Calculated properties

Q: What does GGA-PBE give for Bi4 Ca2 Fe1 Mo1 (#115) (at 1.5 gigapascals)?
A: The volumetric strain is -2.973 %.

Q: What does r²SCAN give for Ca1 Ga2 (#194) (-1% equibiaxial strain in (0001))?
A: The lowest Γ-point phonon frequency excluding acoustic modes (imaginary reported as negative) is 104.2 1/cm.

Q: What does rev-vdW-DF2 give for Ge1 Sb2 Te7 Y2 (#156) (-1.5% equibiaxial strain in (0001))?
A: The cell parameter a is 4.233 angstrom, the lattice parameter c is 24.29 angstrom, the crystallographic density D$_{x}$ is 6.110 g cm⁻³, the mean nearest-neighbor separation is 2.994 angstrom, the shortest Y–X distance (X in the first shell) is 2.990 angstrom and the longest Y bond length in the first coordination shell is 3.137 angstrom.

Q: What does HSE give for double perovskite Ba$_{2}$ScNbO$_{6}$?
A: The calculated band gap is 4.1 eV.

Q: What does MACE-MPA-0 (machine-learned potential) give for C1 Mg1 Se1 Si1 (#160)?
A: The lowest Γ-point phonon frequency excluding acoustic modes (imaginary reported as negative) is 97.45 1/cm.

Q: What does PBE+SOC give for Au2 Ge2 Se5 (#164)?
A: The calculated band gap is 0.0 eV.

Task: estimate the r²SCAN result for Bi2 Se1 (#164) (+1% equibiaxial strain in (10-10)).
Answer: lattice parameter c 24.69 angstrom, crystallographic density D$_{x}$ 8.587 g cm⁻³, mean nearest-neighbor separation 3.010 angstrom, shortest Se–X distance (X in the first shell) 2.937 angstrom, longest Se bond length in the first coordination shell 3.372 angstrom and lattice strain Δd/d$_{0}$ of the (10-10) planes -0.893 %

Task: estimate the r²SCAN result for CoFe (R-3m).
Answer: D(E) averaged from about 0.2 eV below to about 0.2 eV above E$_{F}$ 0.767 states/eV per atom, mean Fermi velocity ⟨v$_{F}$⟩ 3.580 10⁵ m/s, spin polarization near the Fermi level -67.22 % and largest single-site spin moment (m$_{max}$) 2.784 Bohr magnetons
When CoFe (Pm-3m) is measured, the ordered moment is 2.9 μB (for Fe).

Task: estimate the MACE-MPA-0 (machine-learned potential) result for Bi2 O3 (#167).
Answer: atomic volume 17 Å3/atom
As measured, Bi2 O3 (P-421c) has a volume of 16.91 Å³/atom (diffraction).

Q: What does GW (G0W0 from PBE) give for cubic SbNa$_{3}$?
A: The calculated band gap is 1.1 eV.
In the lab, SbNa3 (hexagonal, Na3As type, P63/mmc) shows a band gap of 1.1 eV (n-type).

Task: estimate the GGA-PBE result for 6H-SiC (#186).
Answer: effective mass of electrons 0.50 mₑ
Measurements on it find an electron mass of 0.61 m_e (6H).

Task: estimate the GGA-PBE result for O7 P2 V1 (#4) (-1.2% equibiaxial strain in (100)).
Answer: largest single-site spin moment (m$_{max}$) 0.786 Bohr magnetons, strain energy per atom 2.010 meV atom⁻¹ and mean in-plane normal stress in the tension-positive convention -2.004 GPa

Q: What does HSE06@PBE give for Ge1 Si7 (#215)?
A: The calculated smallest valence-to-conduction band gap at the same k-point is 0.947 eV.

Q: What does GGA-PBE give for O2 Sn1 (#15)?
A: The formation energy from the elements is -1.4 eV per atom.
Experiment gives O2 Sn1 (rutile, P42/mnm) a formation enthalpy of -138.8 kcal/mol.

Task: estimate the r²SCAN result for Cd3 Pb1 Te4 (#160).
Answer: formation energy from the elements -0.5 eV per atom

Q: What does revPBE give for Bi1 O6 Sr2 Ta1 (#123)?
A: The D(E) averaged from about 0.2 eV below to about 0.2 eV above E$_{F}$ is 0.094 states/eV per atom.

Task: estimate the r²SCAN result for In1 N8 Sc1 Y6 (#12) (uniaxial strain ε = +1.5% along [100]).
Answer: cell parameter a 22.57 angstrom, b lattice parameter 3.406 angstrom, lattice parameter c 5.913 angstrom, crystallographic density D$_{x}$ 5.910 g cm⁻³, mean nearest-neighbor separation 2.394 angstrom and shortest Y–X distance (X in the first shell) 2.379 angstrom

Task: estimate the GGA-PBEsol result for Ba6 F1 In2 N1 (#225).
Answer: atomic volume 33 Å3/atom

Q: What does PET-MAD-S 1.6 (machine-learned potential) give for Al1 In1 N4 Sc2 (#47)?
A: The formation energy from the elements is -1.4 eV per atom.

Q: What does r²SCAN give for F6 Li2 Ti1 (#136) (uniaxial strain ε = -1.5% along [100])?
A: The static k value is 8.

Q: What does PET-OMat-S (machine-learned potential) give for Hg5S4Te (I-4m2)?
A: The formation energy from the elements is -0.1 eV per atom.

Task: estimate the GGA-PBEsol result for Ga2Al3N5 (R3m).
Answer: atomic volume 11 Å3/atom

Task: estimate the GGA-PBEsol result for cubic perovskite BaTiO$_{3}$.
Answer: atomic volume 13 Å3/atom
In the lab, BaTiO3 (Pm-3m) shows a volume of 12.86 Å³/atom (diffraction).

Task: estimate the DFT-LDA result for Ba1 Ir6 Nb1 Si4 (#191) (remark: doubtful: it includes the strain energy of another functional's geometry).
Answer: formation energy from the elements -0.4 eV per atom